First-principles data

vanadium nitride (VN) (space group #216), (110) slab, 7.7 Å thick film by GGA-PBEsol → density of states within about 0.2 eV of the Fermi level 0.862 states/eV per atom
CoW (space group #187), (11-20) slab, 8.1 Å thick film by r²SCAN → density of states within about 0.2 eV of the Fermi level 0.780 states/eV per atom, spin polarisation near the Fermi level 9.83 %, largest spin moment on one atom 1.630 μB
CuYOS (space group R3m) by SevenNet-0 (machine-learned potential) → volume 16.8 Å³ per atom
SnHfS₄ (space group #88), (110) slab, 4.4 Å thick film by PBE0@PBE → ionization energy 6.97 eV
CdAuSb (space group #216), (110) slab, 9.4 Å thick film by DFT-LDA → work function 4.43 eV
InSb₃Te₆, sheet by DFT-LDA → calculated widest gap near the Fermi level 0.246 eV, calculated gap between filled and empty levels 0.246 eV
PtLiF₆ (space group #148), neutral Pt antisite on the Li site (PtLi), pure-element reservoirs, 32-atom supercell by LAK (remark: doubtful: it includes the strain energy of another functional's geometry) → formation energy 2.33 eV
Sn₂Zn₄SiGeN₈ (space group #1) by PET-OMAD-S+D3(BJ) (machine-learned potential) → volume 11.8 Å³ per atom
Mg17La2 (space group P63/mmc), Cd substituting for Mg (12-fold site), 1 in 34 by GGA-PBE → lattice constant a 10.34 Å, lattice constant c 10.13 Å, mean distance from the doped site to its 12 nearest neighbours 3.228 Å, change in volume per atom -0.451 %
hafnium oxide (HfO₂) (space group #18), (010) slab, 10.3 Å thick film by HSEsol → calculated smallest direct gap 3.704 eV; vs measured: bulk HfO2 (monoclinic, P21/c): smallest direct gap 5.61 eV (powder, 300 K, diffuse reflectance)
Ti₃HfN₂ (space group #38), (010) slab, 10.4 Å thick film by r²SCAN → work function 3.62 eV
TiGeSi (space group C2/c), (001) surface, 10.9 Å film by PW91 → work function 3.76 eV